Simulation summary

InAl3AsSb3 (space group Cm, monoclinic) | SevenNet-0 (machine-learned potential) | mean atomic volume 29.6 Å³/atom
BaPt2Cd2 (space group I4/mmm, tetragonal), 3 GPa | HSE | mean atomic volume 23.1 Å³/atom
RuPtO4 (space group Cmmm, orthorhombic), 2 GPa | WC | electronic density of states near the Fermi level (within about 0.2 eV) 0.626 states/eV per atom
TiPt6Pd (space group P4/mmm, tetragonal), (001)-plane biaxial strain: +1% | GGA-PBEsol | electronic density of states near the Fermi level (within about 0.2 eV) 0.932 states/eV per atom | strain energy 2.827 meV per atom | average in-plane stress (σxx + σyy)/2 (tensile > 0) 2.900 GPa
TiSi4C5 (space group I-4) | r²SCAN | heat of formation -0.27 eV per atom
Sb4S5 (space group P21, monoclinic), 1 GPa | r2SCAN+D3(BJ) | mean atomic volume 27.3 Å³/atom
InSbV2O8 (space group P2, monoclinic) | DFT-LDA | directionally averaged hole effective mass (harmonic mean) 1.218 m_0
Ga2PSb (space group P3m1, trigonal), under uniaxial strain of -0.5% in the [1-100] direction | GGA-PBEsol | computed electronic band gap 0.00 eV
FeNi3 (space group I4/mmm, tetragonal), keeping the FePd3 lattice | HSE | electronic density of states near the Fermi level (within about 0.2 eV) 0.364 states/eV per atom | spin polarization around the Fermi energy -32.22 % | highest spin magnetic moment among all atomic sites 3.594 μB; vs experiment: unstrained FeNi3 (Pm-3m): ordered moment = 2.97 μB (for Fe, neutron diffraction)
YInGa2N4 (space group I-4, tetragonal), (001)-plane biaxial strain: -1.2% | HLE17 | computed Eg^dir 2.145 eV
TiCu2In (space group Fm-3m), on the lattice of ScCu2In | DFT-LDA | electronic density of states near the Fermi level (within about 0.2 eV) 0.500 states/eV per atom | mean Fermi velocity ⟨vF⟩ 4.303 10⁵ m/s
RhSn (space group P63/mmc, hexagonal) | WC | electronic density of states near the Fermi level (within about 0.2 eV) 0.382 states/eV per atom | mean Fermi velocity ⟨vF⟩ 7.563 10⁵ m/s